Simulation summary

1. C7H9N (C2/c), at p = 1.5 GPa: B1WC calculated band gap 4.68 eV
2. Cu2Ni (P-3m1): HSE06 hybrid DFT calculated band gap 0.00 eV
3. V3IrRh (I4mm): DFT (PBEsol) calculated band gap 0.00 eV
4. KNaCdSnS4 (I-4), applied [100]–[001] shear of +1.5%: HSE06 hybrid DFT calculated band gap 3.10 eV
5. CsK2MnSe4 (I-42m), spin spiral with a rotation angle of 120°: HSE06 hybrid DFT calculated band gap 1.43 eV
6. CoNiCu4Al4 (Cm), at p = 3 GPa: vdW-DF3-opt1 calculated band gap 0.00 eV
7. AgCo5Al6 (Cmmm): HSE06 hybrid DFT calculated band gap 0.00 eV
8. Sn2Ge3S5 (Immm): HSE06 hybrid DFT calculated band gap 0.00 eV
9. AlHf2NbO8 (I-4m2): HSE06 hybrid DFT calculated band gap 4.16 eV
10. Al2W2O7 (C2/m): DFT (PBEsol) calculated band gap 0.00 eV
11. C12H8O4S4 (C222_1), under biaxial strain of +2.4% in the (001) plane, other dimensions fixed: HSE06+D3(BJ) calculated band gap 2.52 eV
12. Au5Cd (P-62m), on the lattice of Au5Zn: HSE06 hybrid DFT calculated band gap 0.00 eV
13. wurtzite-derived Zn2PN3, uniaxial strain ∥ [100]: +2.4%: HSE06 hybrid DFT calculated band gap 4.10 eV; vs observed: Zn2PN3 (Cmc21): optical gap = 3.7 eV (at an unstated temperature, by diffuse reflectance spectroscopy, on a powder)
14. Ag3CuAl2 (Amm2), on the lattice of Ag3CuIn2: AM05 calculated band gap 0.00 eV
15. L12 TiIr3 (Pm-3m), at 8 GPa: TPSS calculated band gap 0.00 eV
16. Ge2CdBi2 (I4/mmm): PBEsol+SOC calculated band gap 0.00 eV